Computed values

crystal & space group & method & result & experiment \\
\hline
monoclinic CuNb2O6 & P21/c & HSE06 & theoretical minimum direct band gap 3.73 eV; density ρ 5.55 g cm⁻³; energy relative to competing phases -2 meV/atom & CuNb2O6 (phase not stated): density = 5.6 g/cm³ \\
Ga2TiO5 & Pnnm, No. 58 & HSE06 & theoretical minimum direct band gap 5.29 eV & - \\
AgAsTeO6 & P-31c, No. 163 & HSE06 & theoretical minimum direct band gap 2.11 eV; theoretical electronic band gap E_g with SOC included 2.06 eV & - \\
CdZn3Se4 & P-43m, No. 215 & r2SCAN+rVV10 & theoretical minimum direct band gap 1.56 eV & CdZn3Se4 (alloy, F-43m): band gap = 2.46 eV (film, 15 K, photoluminescence) \\
Bi17In6AlO36 & P1, No. 1 & r2SCANh & theoretical minimum direct band gap 3.12 eV; theoretical electronic band gap E_g with SOC included 2.81 eV; density ρ 8.28 g cm⁻³ & - \\
CsCuHfTe3 & Cmcm, No. 63 & HSE06 & theoretical minimum direct band gap 0.32 eV; theoretical electronic band gap E_g with SOC included 0.12 eV & - \\
CaCuF4 & I4/mcm & HSE06 & theoretical minimum direct band gap 5.65 eV; density ρ 3.91 g cm⁻³; energy relative to competing phases -12 meV/atom & - \\
CsLaZnTe3 & Cmcm, No. 63 & HSE06 & theoretical minimum direct band gap 2.29 eV; theoretical electronic band gap E_g with SOC included 2.03 eV & band gap = 2.12 eV (orthorhombic, approximate) \\